Calculated properties

1. PtZn2Al in P4/mmm: HISS calculated band gap 0.00 eV
2. tetragonal intermetallic Zr8Pt2AgAu in I4/mmm, under biaxial strain of -2.4% in the (100) plane, other dimensions fixed: MACE-MPA-0 (machine-learned potential) lowest optical phonon at the zone centre (negative if imaginary) 55.44 cm⁻¹
3. InGa2AlP2As2 in Cm: TM volume 22.5 Å³ per atom
4. tetragonal gallium tin bismuth selenide (Ga4SnBi2Se) in I-42m: DFT (LDA) lowest optical phonon at the zone centre (negative if imaginary) 42.24 cm⁻¹
5. monoclinic strontium zinc fluoride (SrZn2F6) in C2/m: DFT-r2SCAN (remark: doubtful) hole mass (harmonic mean over directions) 5.394 m_e
6. CoO in P42/mmc: SevenNet-0 (machine-learned potential) volume 11.9 Å³ per atom [measured: CoO (Fm-3m): volume 9.65 Å³/atom (diffraction)]
7. tetragonal intermetallic Pd2AgZn in P4/mmm: WC density of states within about 0.2 eV of the Fermi level 0.249 states/eV per atom, mean Fermi velocity 9.146 10⁵ m/s
8. hexagonal C2 Sb1 Si1 Ti4 in P-6m2: DFT-r2SCAN resistivity at 300 K 21.2 μΩ cm
9. hexagonal calcium gold germanide (CaAuGe) in P-6m2: PET-OMat-S (machine-learned potential) lowest optical phonon at the zone centre (negative if imaginary) 94.46 cm⁻¹
10. monoclinic magnesium bismuth oxide (MgBi2O4) in C2/m: MACE-MPA-0 (machine-learned potential) formation energy -1.77 eV per atom
11. tetragonal intermetallic YCuIn3 in I4mm: DFT-PBEsol lowest optical phonon at the zone centre (negative if imaginary) 47.90 cm⁻¹, resistivity from phonons at 300 K (in the basal plane) 16.77 μΩ cm, resistivity from phonons at 300 K (along c) 39.13 μΩ cm, electron-phonon coupling constant λ 0.263, electrons' mean free path at 300 K 13.08 nm
12. tetragonal intermetallic Hf2Cd in I4/mmm, in the Hf2Sb lattice: DFT-r2SCAN density of states within about 0.2 eV of the Fermi level 0.891 states/eV per atom, mean Fermi velocity 3.919 10⁵ m/s, Drude plasma energy (mean over directions) 4.585 eV, Drude plasma energy (in the basal plane) 4.870 eV, Drude plasma energy (along c) 3.953 eV, resistivity times mean free path, ρλ (mean over directions) 11.28 10⁻¹⁶ Ω m²
13. Ga5AlAs4N2 in P3m1: DFT-PBEsol formation energy -0.16 eV per atom
14. monoclinic C2 Hg1 N2 S2 in C2/m, P = 0.5 GPa: optPBE-vdW volume 20.0 Å³ per atom [measured: C2 Hg1 N2 S2 (C2/m) at ambient pressure: volume 20.12 Å³/atom (diffraction)]
15. trigonal C1 N4 Ta4 Ti1 in P3m1: PBEsol+DMFT calculated band gap 0.00 eV
16. rhombohedral copper aluminum gallium oxide (CuAl4GaO8) in R3m: DFT-PBEsol volume 9.5 Å³ per atom